DFT results

Fe1 Mg6 O8 V1 (space group Cmmm) | r²SCAN+U | largest on-site spin moment (sphere-integrated) 3.43 Bohr magnetons
C3 Cr2 Ga3 Mn4 (space group C2/c) | r²SCAN | largest on-site spin moment (sphere-integrated) 2.73 Bohr magnetons | mean spin-splitting energy over the uppermost 1 eV of the occupied bands 0.043 eV | avg. spin splitting (CBM to CBM + 1 eV) 0.036 eV | max. current spin polarization P_max 9 % | E(best non-AM order) − E(best AM order) 6.6 meV per magnetic atom
Cl1 Fe1 O3 Sr2 (space group P4/nmm) | r²SCAN+U | largest on-site spin moment (sphere-integrated) 3.77 Bohr magnetons; vs experiment: ordered moment = 3.929 μB (for Fe, 4 K, neutron powder diffraction)
Br4 Gd1 H2 Y1 (space group P-6m2) | r²SCAN+rVV10 | largest on-site spin moment (sphere-integrated) 6.85 Bohr magnetons
Li2MgPuS4 (space group P2/m) | r²SCAN | largest on-site spin moment (sphere-integrated) 3.98 Bohr magnetons
Hf2ZrFe (space group Cmcm) | r²SCAN | largest on-site spin moment (sphere-integrated) 1.64 Bohr magnetons
Li3Pa2TiSe6 (space group C2/m) | r²SCAN | largest on-site spin moment (sphere-integrated) 1.34 Bohr magnetons
Co1 O6 Pb2 Te1 (space group R-3) | r²SCAN+U | largest on-site spin moment (sphere-integrated) 2.63 Bohr magnetons; vs experiment: Co1 O6 Pb2 Te1 (P21/c): ordered moment = 2.43 μB (for Co, at 5 K, by neutron diffraction, on a powder)
Hg4 Mn1 Se5 (space group I-4) | r²SCAN+rVV10 | largest on-site spin moment (sphere-integrated) 4.24 Bohr magnetons
Gd5 In3 O1 (space group I4/mcm) | r²SCAN | largest on-site spin moment (sphere-integrated) 7.23 Bohr magnetons | E(best non-AM order) − E(best AM order) -3.4 meV per magnetic atom
CaYMg (space group I4mm) | r²SCAN | largest on-site spin moment (sphere-integrated) 0.21 Bohr magnetons
Fe1 Se3 Ta1 (space group Cmc2₁) | r²SCAN+rVV10 | largest on-site spin moment (sphere-integrated) 2.80 Bohr magnetons | E(best non-AM order) − E(best AM order) -67 meV per magnetic atom
CoNiPd4 (space group C2/m) | r²SCAN | largest on-site spin moment (sphere-integrated) 2.23 Bohr magnetons
Cr2 N1 Rh1 (space group P-6m2) | r²SCAN | largest on-site spin moment (sphere-integrated) 2.12 Bohr magnetons | E(best non-AM order) − E(best AM order) -264 meV per magnetic atom
Ag3 S4 U1 (space group P2/c) | r²SCAN | largest on-site spin moment (sphere-integrated) 1.27 Bohr magnetons
Cu2 Mn1 Zn1 (space group Pmn2₁) | r²SCAN | largest on-site spin moment (sphere-integrated) 3.86 Bohr magnetons
B6 Ta2 V1 (space group P6/mmm) | r²SCAN | largest on-site spin moment (sphere-integrated) 0.43 Bohr magnetons
Ba1 Cr2 S3 (space group Cmcm) | r²SCAN | largest on-site spin moment (sphere-integrated) 2.57 Bohr magnetons | E(best non-AM order) − E(best AM order) -71 meV per magnetic atom
Co1 S5 Ta2 (space group Cmcm) | r²SCAN+rVV10 | largest on-site spin moment (sphere-integrated) 1.39 Bohr magnetons
Sn2 Ti1 Zr3 (space group Ibam) | r²SCAN | largest on-site spin moment (sphere-integrated) 1.01 Bohr magnetons
Ge1 Mn1 O1 (space group Imm2) | r²SCAN | largest on-site spin moment (sphere-integrated) 3.89 Bohr magnetons
Ce1 Cl2 Ge1 La1 (space group P3m1) | r²SCAN+rVV10 | largest on-site spin moment (sphere-integrated) 1.03 Bohr magnetons
Cr1 Ga1 Rh2 (space group Fm-3m) | r²SCAN | largest on-site spin moment (sphere-integrated) 2.93 Bohr magnetons
B2 Ca1 Mo1 O6 (space group C2/c) | r²SCAN+U | largest on-site spin moment (sphere-integrated) 1.15 Bohr magnetons
Y6MgZn (space group I4/mmm) | r²SCAN | largest on-site spin moment (sphere-integrated) 0.28 Bohr magnetons
Ga1 Ir3 V2 (space group P4/mmm) | r²SCAN | largest on-site spin moment (sphere-integrated) 0.72 Bohr magnetons
Co2 Mg2 Y7 (space group Imm2) | r²SCAN | largest on-site spin moment (sphere-integrated) 1.16 Bohr magnetons | E(best non-AM order) − E(best AM order) -9.0 meV per magnetic atom
Mn2 Nb1 Zr1 (space group I4/mmm) | r²SCAN | largest on-site spin moment (sphere-integrated) 3.56 Bohr magnetons
MnH10As4O16 (space group P-1) | r²SCAN+U+rVV10 | largest on-site spin moment (sphere-integrated) 4.24 Bohr magnetons
Fe1 Mo1 Rh14 (space group P4/mmm) | r²SCAN | largest on-site spin moment (sphere-integrated) 3.38 Bohr magnetons
Cu2 Ni1 Pt1 (space group C2/m) | r²SCAN | largest on-site spin moment (sphere-integrated) 0.32 Bohr magnetons
Co3 La2 (space group Cmce) | r²SCAN | largest on-site spin moment (sphere-integrated) 1.64 Bohr magnetons | E(best non-AM order) − E(best AM order) -152 meV per magnetic atom; vs experiment: ordered moment = 0.35 μB (powder, for Co, neutron diffraction)